Calculated properties

[GGA-PBEsol] ordered GaP0.5Sb0.5 (R3m), neutral vacancy on the gallium sublattice (V_Ga) (next to 3 P and 1 Sb), 32 atoms per supercell (remark: doubtful): total spin magnetic moment of the cell = 0.475 μB, largest local magnetic moment (spin contribution) = 0.037 μB
[MACE-MPA-0 (machine-learned potential)] A15 Zr3Sn, neutral vacancy on the zirconium sublattice (V_Zr), 32-site supercell, μ_Zr at the Zr-rich limit: ΔEf = 1.83 eV
[GGA-PBE] BaNi2P2 (I4/mmm): unit cell dimension a = 3.954 angstrom, lattice constant c = 11.96 angstrom, density ρ = 5.623 g cm⁻³, mean NN distance = 2.480 angstrom, min. internuclear distance = 2.254 angstrom; vs experiment: a = 3.947, c = 11.82 Å
[SevenNet-0 (machine-learned potential)] cotunnite-type barium iodide (001), 21.1 Å thin film: surface energy = 0.08 J m-2
[GGA-PBE] C11b molybdenum digermanide (110), 7.1 Å thin film: work function = 4.31 eV
[GGA-PBEsol] BiSeBr (bismuth selenobromide) (Pnma): calculated energy band gap = 1.52 eV; vs experiment: optical gap = 1.5 eV (light polarised E parallel to c)
[r²SCAN] ordered Sn0.75Ge0.25O2 (Cmmm), vanadium on the tin site (site 1 of 2), sublattice concentration 1/6 (remark: doubtful): substitution energy E_sub = -2.13 eV
[GGA-PBE] GeCSi6 (Cm), (010) surface, 9.3 Å film: mean NN distance = 2.125 angstrom, height difference between the highest and lowest nuclei in the film = 8.367 angstrom, min. internuclear distance = 1.802 angstrom
[r²SCAN+D3(BJ)] tetradymite-type Bi2Te2Se (R-3m), sheet, 1 layer: formation energy per atom = -0.28 eV/atom
[DFT-LDA] CoAuPb4 (I422): calculated energy band gap = 0.00 eV
[PBE0@PBE] Ta2O5 (tantala) (Cmmm): calculated energy band gap = 4.68 eV; vs experiment: Ta2O5 (phase not stated): band gap = 3.9 eV
[DFT-LDA] rutile-type zirconium dioxide, bismuth on the zirconium site (Bi_Zr), sublattice concentration 1/8: calculated largest energy gap near the Fermi level = 2.271 eV, calculated E_gap (HOMO-LUMO) = 0.000 eV; vs experiment: undoped ZrO2 (phase not stated): band gap = 5.8 eV